## RhLiRbF₆ (P312)
DFT (r2SCAN) results
atomic volume: 16.2 Å^3/atom

## YLaLi₂S₄ (I4̄m2), same cell size and shape as Li₂YLuS₄
hybrid DFT (HSE06) results
absorption edge at α = 10 μm⁻¹: 3.553 eV
R at 589 nm: 18.77 %
refractive index at a wavelength of 589 nm: 2.529
optical constant k at λ = 589 nm: 0.000
refractive index at a wavelength of 193 nm: 2.409
optical constant k at λ = 193 nm: 1.467

## Ga3AlN3As (Pm)
r2SCAN+D4 results
near-Fermi-level density of states (DOS, window half-width ≈ 0.2 eV): 0.039 states/eV per atom

## chalcopyrite silver aluminum selenide, ε_[001] = -1%, uniaxial
DFT (r2SCAN) results
absorption edge at α = 10 μm⁻¹: 3.306 eV
R at 589 nm: 21.81 %
refractive index at a wavelength of 589 nm: 2.748
optical constant k at λ = 589 nm: 0.100
refractive index at a wavelength of 193 nm: 2.464
optical constant k at λ = 193 nm: 1.625
experimental value: unstrained AgAlSe2 (chalcopyrite, I-42d): refractive index = 2.47

## orthorhombic Cu₂BaSe₂, under biaxial strain of -1.5% in the (001) plane
CHGNet 0.3.0 (machine-learned potential) results
atomic volume: 22.4 Å^3/atom
experimental value: unstrained Cu2BaSe2 (Pnma): volume = 21.78 Å³/atom (diffraction)

## Ge₃Si₂C (Cm)
DFT (PBEsol) results
atomic volume: 17.6 Å^3/atom

## rhombohedral double perovskite TaBiBa₂O₆, at 9 GPa
WC results
computed lowest direct bandgap: 2.232 eV
experimental value: TaBiBa2O6 (R-3): band gap = 3.2 eV (film, 40 nm, optical absorption)

## Co₂PtGe₂ (P4/mbm)
MACE-MPA-0 (machine-learned potential) results
atomic volume: 13.0 Å^3/atom

## CrPt12 (Im-3)
DFT (PBEsol) results
remark: not the ground state; doubtful
largest atomic spin magnetic moment: 1.240 μ_B

## Ge₃Si₄C₃ (R3m), ε_[112̄0] = +1.5%, uniaxial
DFT (PBEsol) results
atomic volume: 14.9 Å^3/atom

## NiPt₂Ta (Pmmn)
hybrid DFT (HSE06) results
atomic volume: 14.4 Å^3/atom

## HfTi4Se5Te5 (P3m1)
SCAN+rVV10 results
near-Fermi-level density of states (DOS, window half-width ≈ 0.4 eV): 0.425 states/eV per atom